Simulation summary

Within r2SCAN+rVV10, Ca on the Cu site in wurtzite-stannite copper zinc silicon selenide (1 of 8 replaced) is found to have a computed maximum gap around the Fermi energy of 0.698 eV and a computed HOMO-LUMO gap of 0.000 eV. In experiments on undoped Cu2ZnSiSe4 (wurtz-stannite, Pmn21), the band gap is 2.15 eV (indirect, E perpendicular to c, extrapolated to 0 K).
BeAl2SiN4 (I-42m) was studied in DSH, where its computed maximum gap around the Fermi energy equals 5.643 eV and its computed HOMO-LUMO gap equals 5.643 eV.
Within HSE, N on the O site (next to 1 P) in serrabrancaite (H<sub>2</sub>MnO<sub>5</sub>P) (1 of 20 replaced) (remark: not the ground state) is found to have a computed maximum gap around the Fermi energy of 2.549 eV, a computed HOMO-LUMO gap of 2.549 eV, a net μ<sub>spin</sub> per cell of 15 μ_B and a largest atomic spin magnetic moment of 3.483 μ_B.
Within HSE, Ag<sub>2</sub>S<sub>3</sub>SeSnSr (P1) is found to have a computed maximum gap around the Fermi energy of 1.010 eV and a computed HOMO-LUMO gap of 1.010 eV.
A neutral Mg vacancy (site 1 of 2) in MgZnO2 (Pmc21) (32-atom cell) was studied in HSE, where its computed maximum gap around the Fermi energy equals 1.877 eV, its computed HOMO-LUMO gap equals 0.306 eV, its net μ<sub>spin</sub> per cell equals 2 μ_B and its largest atomic spin magnetic moment equals 0.512 μ_B. When MgZnO2 (alloy, P63mc) is measured, the band gap is 4.5 eV (film).
A neutral S vacancy defect (site 1 of 3) in S<sub>3</sub>Se<sub>4</sub>Sn<sub>4</sub>Te (Pm) (calculated in a cell of 24 atoms) was studied in HISS+SOC, where its computed maximum gap around the Fermi energy equals 0.343 eV and its computed HOMO-LUMO gap equals 0.343 eV.
Within vdW-DF-C09, a neutral P vacancy defect (site 1 of 4) in Al<sub>3</sub>NP<sub>2</sub> (P3m1) (calculated in a cell of 48 atoms) is found to have a computed maximum gap around the Fermi energy of 0.287 eV and a computed HOMO-LUMO gap of 0.000 eV.
Bi on the Cd site in CdCu<sub>2</sub>S<sub>4</sub>Si (Pmn2<sub>1</sub>) (1 of 4 replaced) was studied in HSE, where its computed maximum gap around the Fermi energy equals 1.189 eV, its computed HOMO-LUMO gap equals 1.189 eV, its net μ<sub>spin</sub> per cell equals 1 μ_B and its largest atomic spin magnetic moment equals 0.399 μ_B. In the lab, undoped CdCu2S4Si (orthorhombic, Pmn21) shows a band gap of 2.45 eV.
Cd<sub>2</sub>O<sub>5</sub>Zn<sub>3</sub> (Imm2) was studied in GW (G0W0 from r2SCAN), where its computed maximum gap around the Fermi energy equals 1.064 eV and its computed HOMO-LUMO gap equals 1.064 eV. When Cd0.4Zn0.6O (alloy, wurtzite, P63mc) is measured, the optical gap is 2.95 eV (direct, electrodeposited polycrystalline film, optical transmission).
A neutral Al vacancy defect in AlCOY (R-3m) (calculated in a cell of 32 atoms) was studied in HSE (remark: doubtful: the k-mesh, or the interpolation on it, may be too coarse), where its computed maximum gap around the Fermi energy equals 0.615 eV, its net μ<sub>spin</sub> per cell equals 0.500 μ_B and its largest atomic spin magnetic moment equals 0.071 μ_B.
Within AM05, CdZnS2 (I-4m2) is found to have a computed maximum gap around the Fermi energy of 1.560 eV and a computed HOMO-LUMO gap of 1.560 eV.
A neutral Fr vacancy in FrPbCO3F (P-6m2) (28-atom cell) was studied in mBEEF, where its computed maximum gap around the Fermi energy equals 4.047 eV and its computed HOMO-LUMO gap equals 0.000 eV.